crystal; space group; experiment; theory; result
YAG (Y₃Al₅O₁₂); -; a = 12.01 Å (garnet, 298 K); SCAN; a 11.990 Å
hexagonal Lu₅Ge₃ (lutetium germanide); P6₃/mcm, #193; a = 8.24, c = 6.17 Å (hexagonal); GGA-PBE; "a 8.293 Å; unit-cell edge length c 6.217 Å"
double hexagonal close-packed La; -; a = 3.77, c = 12.16 Å (α hcp); r2SCAN+rVV10; "a 3.739 Å; unit-cell edge length c 11.895 Å"
FeCr2O4; Fd-3m; a = 8.379 Å (chromite); optB86b-vdW; a 8.321 Å
Ru2VSi; Fm-3m; -; HSEsol; a 5.849 Å
B2 YIr; -; a = 3.4 Å; vdW-DF2; a 3.517 Å
colquiriite LiCaAlF₆; -; a = 5.008, c = 9.643 Å; r²SCAN; "a 4.987 Å; unit-cell edge length c 9.653 Å"
monoclinic Pb₂O₃ (lead oxide); P2₁/c, #14; -; LAK; "a 7.713 Å; b lattice parameter 5.771 Å; unit-cell edge length c 7.994 Å; interaxial angle β 112.94 °"
monoclinic B₄C; Cm, #8; -; HSE; "a 8.736 Å; b lattice parameter 5.574 Å; interaxial angle β 118.86 °"
monoclinic KInS₂ (potassium indium sulfide); C2/c, #15; -; vdW-DF2; "a 11.348 Å; b lattice parameter 11.346 Å; unit-cell edge length c 15.294 Å; interaxial angle β 100.89 °"
B2 TmCd; -; a = 3.663 Å (CsCl type, 298 K); PBE+D3; a 3.646 Å
perovskite KCoF3; Pm-3m; a = 4.069 Å (cubic, single crystal, 294.6 K, X-ray Bond technique); r2SCAN0; a 4.042 Å
cubic Pd-Hf-In compound Pd₂HfIn; Fm3̄m, #225; a = 6.534 Å (polycrystal, powder X-ray diffraction); MS2; a 6.503 Å
Cs2MgSn3Se8; P212121; a = 7.905, b = 12.766, c = 18.474 Å (293 K, diffraction, on the paper's own axes); r²SCAN; "a 8.004 Å; unit-cell edge length c 18.666 Å"
triclinic CuWO₄; P1̄, #2; a = 4.709, b = 5.845, c = 4.884 Å (triclinic cuproscheelite, powder x-ray diffraction, on the paper's own axes); GGA-PBEsol; "a 4.696 Å; b lattice parameter 4.872 Å; unit-cell edge length c 5.889 Å; lattice angle α 87.35 °; interaxial angle β 82.06 °; unit cell angle ∠(a, b) 86.88 °"
rhombohedral B₆P; R3̄m, #166; a = 5.984, c = 11.85 Å (boron carbide type, 300 K, X-ray diffraction); rev-vdW-DF2; "a 5.987 Å; unit-cell edge length c 11.822 Å"
tetragonal CsAuCl₃ perovskite; -; a = 7.495, c = 10.88 Å (tetragonal distorted perovskite, powder X-ray diffraction); HSEsol; "a 7.416 Å; unit-cell edge length c 10.895 Å"
LiCu3TiS4; P-43m; a = 5.506 Å (single crystal, 293 K, single-crystal X-ray diffraction); r2SCAN0; a 5.498 Å
cubic Cs; Fm3̄m, #225; -; optB88-vdW; a 7.461 Å
orthorhombic Ta₂NiS₅ (tantalum nickel sulfide); Cmcm, #63; a = 3.415, b = 12.146, c = 15.097 Å (orthorhombic, earlier experimental structure determination, on the paper's own axes); r2SCANh; "a 3.430 Å; b lattice parameter 12.781 Å; unit-cell edge length c 15.144 Å"
h-LuMnO₃; P6₃cm, #185; a = 6.046, c = 11.407 Å (diffraction); GGA-PBE; "a 6.049 Å; unit-cell edge length c 11.471 Å"
TiBe12; I4/mmm; a = 7.36, c = 4.195 Å (ThMn12 type); revPBE+D3; "a 7.088 Å; unit-cell edge length c 4.011 Å"
K3Ta2AsSe11; Cc; -; HSE06+D3; "a 14.626 Å; b lattice parameter 12.567 Å; unit-cell edge length c 9.745 Å; interaxial angle β 100.70 °"
LaOs2; P63/mmc; a = 5.419, c = 9.083 Å (MgZn2 type (C14)); revTPSS; "a 5.329 Å; unit-cell edge length c 9.149 Å"